Simulation summary

wurtzite ZnO | DFT (PBEsol) | computed band-gap energy 0.68 eV; vs experiment: band gap 3.38 eV (wurtzite)
GaAl2N3 [Pm, monoclinic] | HSE06@PBE | computed band-gap energy 4.32 eV; vs experiment: GaAl2N3 (alloy, P63mc): band gap 4.87 eV (film, optical transmittance and reflectance)